- Eu<sub>3</sub>BN<sub>2</sub>Br<sub>3</sub> [R-3m]: r²SCAN average volume per atom 26.8 Å3/atom
- clinopyroxene LiGe<sub>2</sub>VO<sub>6</sub>: r2SCAN+U ΔH<sub>f</sub> -2.16 eV atom⁻¹
- RbMnCl<sub>4</sub> [R-3]: PBE highest magnetic moment on any atom 3.45 Bohr magnetons, volume magnetization μ<sub>0M</sub> 0.26 T, energy of the lowest non-ferromagnetic order relative to the ferromagnetic state 19 meV per magnetic atom
- CsPbSn [I-4]: r²SCAN ΔH<sub>f</sub> -0.29 eV atom⁻¹
- FeW2N5 [C2221]: r²SCAN calculated density 6.57 g/cc, energy above the lowest-energy combination of other phases 244 meV/atom, cohesive energy of the solid 5.71 eV atom⁻¹
- Sr<sub>2</sub>SbI<sub>3</sub> [C2/m]: rev-vdW-DF2 ΔH<sub>f</sub> -1.36 eV atom⁻¹
- Cs<sub>2</sub>AgNbS<sub>4</sub> [I-4]: r2SCAN+rVV10 calculated density 3.93 g/cc, energy above the lowest-energy combination of other phases 75 meV/atom, cohesive energy of the solid 4.13 eV atom⁻¹
- δ-aluminium oxide hydroxide [Pmn2<sub>1</sub>]: PBE calculated minimum vertical gap between the valence and conduction bands 5.65 eV
- Sr<sub>2</sub>HgSn [Fm-3m]: mBJ calculated offset of the smallest direct gap above E<sub>g</sub> from the modified Becke–Johnson (mBJ) potential 0.10 eV
- KNiCoF<sub>6</sub> [P2/m]: r2SCAN+U fit to orders magnon bandwidth from energy mapping 105 meV, Weiss temperature θ from a fit to spin-configuration energies -537 K, magnon speed from a fit to the energies of magnetic configurations 28.6 km s⁻¹, mean-field Néel temperature T_N from energy mapping 512 K
- Li<sub>2</sub>SiTeO<sub>6</sub> [R3]: HSE06 calculated band gap 5.59 eV
- nickel antimonide sulfide [P2<sub>1</sub>3]: PBE calculated density 6.67 g/cc, energy above the lowest-energy combination of other phases -20 meV/atom, cohesive energy of the solid 3.82 eV atom⁻¹, density of states at the Fermi level 0.449 per eV per atom [measured: density = 6.65 g/cm³ (ullmannite, specific gravity of mineral)]
- Ag<sub>2</sub>Cr<sub>3</sub>O<sub>10</sub> [P1]: r2SCAN+U magnetic moment per atom 0.00 Bohr magnetons per atom
- GdWC2 [Pnma]: r²SCAN K<sub>0</sub> 209 GPa
- RbAgNi2F6 [R32]: r2SCAN+U calculated density 5.46 g/cc, energy above the lowest-energy combination of other phases 15 meV/atom
- orthorhombic CoAlF₆ [No. 35]: r2SCAN+U magnetic moment per atom 0.00 Bohr magnetons per atom
- trititanium aluminide [P6<sub>3</sub>/mmc]: PBE shear modulus of elasticity 61 GPa, E 155 GPa [measured: shear modulus = 59 GPa, Young's modulus = 151 GPa]
- BaPt<sub>2</sub>O<sub>4</sub> [P-1]: r²SCAN calculated band gap 0.00 eV
- NiPdGe [P-62m]: r²SCAN magnetic moment per atom 0.00 Bohr magnetons per atom
- Ac<sub>2</sub>MgSb<sub>4</sub> [P-4m2]: r2SCAN+rVV10 ΔH<sub>f</sub> -0.97 eV atom⁻¹
- lithium calcium germanate [I-42m]: r²SCAN average volume per atom 10.8 Å3/atom [measured: volume = 10.89 Å³/atom (diffraction)]
- Sm<sub>3</sub>B<sub>4</sub>N [R-3m]: PBE (remark: 4f moments left out) magnetic moment per atom 0.00 Bohr magnetons per atom
- Cs<sub>2</sub>LuInCl<sub>6</sub> [R-3]: r2SCAN+rVV10 ΔH<sub>f</sub> -2.24 eV atom⁻¹
- NdOH [P21/m]: r²SCAN (remark: 4f moments left out) magnetic moment per atom 0.00 Bohr magnetons per atom
- NaCrSe<sub>2</sub> [R-3m]: r²SCAN K<sub>0</sub> 53 GPa
- EuBeH<sub>4</sub> [Cmcm]: PBE calculated density 4.20 g/cc, energy above the lowest-energy combination of other phases -43 meV/atom, cohesive energy of the solid 2.82 eV atom⁻¹, density of states at the Fermi level 0.15 per eV per atom
- Na2C2 [I41/acd]: DD-r2SCANH calculated band gap 6.68 eV
- MgScO(BO3) [C2/m]: PBE calculated density 3.23 g/cc, cohesive energy of the solid 6.39 eV atom⁻¹ [measured: MgScO(BO3) (warwickite, Pnma): density = 3.325 g/cm³ (X-ray diffraction)]
- GaAl<sub>3</sub> [R-3m]: r²SCAN ΔH<sub>f</sub> 0.05 eV atom⁻¹
- Tl<sub>2</sub>CuNbS<sub>4</sub> [Fddd]: r²SCAN high-frequency dielectric constant ε<sub>∞</sub> (r2SCAN) 6.76
- Pt<sub>2</sub>BrCl<sub>3</sub> [P1]: r2SCAN+D4 magnetic moment per atom 0.00 Bohr magnetons per atom
- Sm2Mg3Hg [R-3m]: the free ion's multiplets 300 K effective moment of the f-block ion in the free-ion limit 1.6 Bohr magnetons